- In2 S1 Se1 (space group Pmn21), (1 0 0)-oriented surface, 4.1 Å film: PBE0@PBE calculated smallest direct gap 2.573 eV
- β-molybdenum digermanide, Pb atom occupying a Mo lattice site (Pb_Mo), under +1% of biaxial strain in the (001) plane, 1 in 9: GGA-PBE density of states within about 0.4 eV of the Fermi level 0.325 states/eV per atom
- Ga1 In3 P4 (space group Cm): r²SCAN lattice constant a 13.59 Å, lattice constant b 4.092 Å, lattice constant c 7.103 Å, density 4.595 g/cm³, mean distance to the nearest neighbour 2.459 Å, β of the conventional cell 99.92 °
- 2H-tungsten diselenide, As atom occupying a Se lattice site (As_Se), under -0.5% of biaxial strain in the (0001) plane, 1 in 16: HSE calculated widest gap near the Fermi level 0.951 eV, calculated gap between filled and empty levels 0.000 eV; vs measured: undoped WSe2 (layer-type, P63/mmc): band gap = 1.2 eV
- Ba1 Pb3 (space group R-3m), (0001)-oriented surface, 22.6 Å film: PBE+D3(BJ) (remark: doubtful: it includes the strain energy of another functional's geometry) surface energy 0.6 J/m²
- nickel disilicide (NiSi2) (space group Fm-3m), (1 1 0)-oriented surface, 5.7 Å film: GGA-PBE work function 4.9 eV; vs measured: NiSi2 (Fm-3m): work function = 5.03 eV
- InB3N2P2 (space group Cm): GGA-PBEsol volume 13 Å³ per atom
- SiO2 (space group Pna21), (010) surface, 14.2 Å film: SCAN electron affinity 4.3 eV; vs measured: SiO2 (phase not stated): electron affinity = 0.9 eV
- Co3 Mn1 (space group Pm-3m): GGA-PBE (remark: doubtful: the run may have ended in a false, metastable or unconverged electronic or spin state) density of states within about 0.4 eV of the Fermi level 1.883 states/eV per atom, largest spin moment on one atom 0.009 μB, energy of mixing from Mn and Co in the Fm-3m structure 131.4 meV/atom; vs measured: Co0.75Mn0.25 (alloy, Fm-3m): ordered moment = 0.6 μB (for Co, average moment)
- PbSiO3 (space group Cm): DFT-LDA formation energy -2.1 eV per atom; vs measured: PbSiO3 (phase not stated): formation enthalpy = -1145.7 kJ/mol (298 K)
- wurtzite magnesium oxide (space group P63mc), N atom occupying an O lattice site (N_O), 4.17% N: r²SCAN net spin moment of the cell 1 μB, largest spin moment on one atom 0.618 μB
- zinc silicon nitride (ZnSiN2) (space group P3m1), neutral Si self-interstitial (Si_i), under -0.75% of biaxial strain in the (0001) plane (on the ordered crystal's own axes), 36-atom cell: GGA-PBEsol largest shift of a host atom 1.757 Å
- Ga1 In1 Se1 Te1 (space group R3m), nanosheet, 2 layers: HSE06@PBE (remark: doubtful) ionization energy 5.2 eV
- indium bismuthide (InBi) (space group P4/nmm), (0 0 1)-oriented surface, 19.5 Å film: PW91 (remark: doubtful) density of states within about 0.2 eV of the Fermi level 0.286 states/eV per atom
- zinc-blende tin carbide, N atom occupying a C lattice site (N_C), 1 in 16: PBE+D3(BJ) (remark: doubtful) net spin moment of the cell 0.146 μB, largest spin moment on one atom 0.028 μB
- sphalerite-type cadmium telluride, In atom occupying a Cd lattice site (In_Cd), 1 in 16: GGA-PBEsol calculated widest gap near the Fermi level 0.497 eV, calculated gap between filled and empty levels 0.000 eV; vs measured: undoped CdTe (zincblende, F-43m): band gap = 1.4 eV
- Ba1 Cd4 P4 Sr1 (space group P-1), Ge atom occupying a P lattice site (Ge_P) (site 1 of 2), 1 in 12: r²SCAN lattice constant a 4.407 Å, lattice constant b 7.604 Å, lattice constant c 8.682 Å, mean distance from the doped site to its 4 nearest neighbours 2.704 Å, change in volume per atom 0.726 %
- Ge1 N8 Si3 Zn4 (space group P1): DFT-LDA (remark: doubtful: it includes the strain energy of another functional's geometry) formation energy -1.0 eV per atom
- Ga1 In1 Se2 (space group P63mc), nanosheet, 4 layers: PBE+D3(BJ) electron effective mass 0.14 electron masses
- TaC, (110) film, about 8 Å thick, with Nb for the outermost Ta: GGA-PBEsol work function 3.9 eV
- hcp rhodium (space group P63/mmc), (10-11)-oriented surface, 4.2 Å film: GGA-PBE surface energy 2.2 J/m²
- chalcopyrite cadmium silicon arsenide: GGA-PBEsol shear modulus (Hill average) 32.44 GPa, Young's modulus (Hill average) 83.85 GPa, elastic constant C11 100.7 GPa, elastic constant C12 50.62 GPa, elastic constant C13 54.17 GPa, elastic constant C33 86.87 GPa
- In1 N5 Sc2 Y2 (space group I4mm), (1 1 0)-oriented surface, 4.7 Å film: MACE-MPA-0+D3(BJ) (machine-learned potential) surface energy 1.2 J/m²
- wurtzite aluminum antimonide, (10-10)-oriented surface, 11.3 Å film: GGA-PBEsol ionization energy 4.9 eV; vs measured: AlSb (phase not stated): ionisation energy = 5.22 eV (photothreshold)